Within DFT-PBE, Bi (space group Pmma) (remark: doubtful) is found to have a DOS within ~0.4 eV of EF of 0.544 states/eV per atom.

TlMnF3 (space group Pm-3m) was studied in DFT-PBEsol, where its volume equals 14.9 Å^3/atom.

Within DFT (LDA), PI3 (space group P63) is found to have a direction-averaged hole mass mh (harmonic mean) of 1.994 m_0, a Voigt–Reuss–Hill shear modulus of 14.85 GPa, a Hill-averaged Young's modulus of 37.16 GPa, a second-order elastic constant C11 of 48.00 GPa and a second-order elastic constant C12 of 15.83 GPa.

Within SevenNet-l3i5 (machine-learned potential), 3C-carborundum (space group F-43m) (+3% uniaxial strain along [110]) is found to have a volume of 10.7 Å^3/atom. Experiment gives unstrained SiC (F-43m) a volume of 10.35 Å³/atom (diffraction).

Within WC, ZnGe4S5 (space group I4/mmm) (at 2 GPa) is found to have a volume of 18.4 Å^3/atom.

ZnCdO2 (space group Cm) (-1% biaxial strain in the (001) plane) was studied in DFT-PBEsol, where its strain energy per atom equals 0.708 meV/atom and its average in-plane stress (σxx + σyy)/2 (tensile > 0) equals -0.760 GPa.

Within DFT (LDA), Zr2PbBaO6 (space group P4/mmm) (-4.5% uniaxial strain along [110]) (remark: doubtful) is found to have a direction-averaged hole mass mh (harmonic mean) of 1.408 m_0 and a strain energy per atom of 21.39 meV/atom.

Within DFT-PBE, a two-dimensional structure of stannic selenide (SnSe2) (+2% biaxial strain in its plane) is found to have a mean distance to the closest neighbouring atom of 2.768 Å, a z_max − z_min of the atomic positions of 3.143 Å, a shortest Sn nearest-neighbour distance of 2.768 Å and a longest Sn–X distance (X = first-shell neighbor) of 2.768 Å.

SiGe (space group P2_1/m) (-1.2% biaxial strain in the (001) plane) was studied in GFN1-xTB (tight binding), where its lowest optical phonon frequency at Γ (imaginary shown as negative) equals 65.61 cm^-1.

Within MACE-MPA-0 (machine-learned potential), W2VCN2 (space group P3m1) (at 2 GPa) (remark: doubtful: it relaxed to a cell whose proportions differ from the given one's by over 8%) is found to have a volume of 11.4 Å^3/atom.

LiIO3 (space group P63) was studied in DFT-PBEsol, where its a-axis length equals 5.404 Å, its c-axis length equals 5.062 Å, its mass density equals 4.717 g/cc, its mean distance to the closest neighbouring atom equals 1.881 Å, its shortest I nearest-neighbour distance equals 1.834 Å and its longest I–X distance (X = first-shell neighbor) equals 1.834 Å. Experimentally, it has a = 5.481, c = 5.171 Å (α, single crystal) and a density of 4.51 g/cm³ (hexagonal).

Within DFT-PBEsol, Sr2ZrFeO6 (space group Fm-3m) (-1.6% uniaxial strain along [110]) is found to have a DOS within ~0.2 eV of EF of 0.355 states/eV per atom, a spin polarization near EF of -99.99 % and a maximum local spin moment of 1.681 Bohr magnetons.

TiSnSr2O6 (space group I4/m) was studied in DFT-PBEsol, where its enthalpy of formation equals -2.80 eV per atom.

Within EAM (force field), L10 FeNi (space group P4/mmm) (+1.5% biaxial strain in the (001) plane) is found to have a strain energy per atom of 1.556 meV/atom and an average in-plane stress (σxx + σyy)/2 (tensile > 0) of 1.292 GPa.

Within DFT-PBE, NiLaGeSi (space group Pnma) is found to have a volume of 19.0 Å^3/atom.

CuBS2 (space group Amm2) was studied in optB88-vdW, where its DOS within ~0.4 eV of EF equals 0.150 states/eV per atom.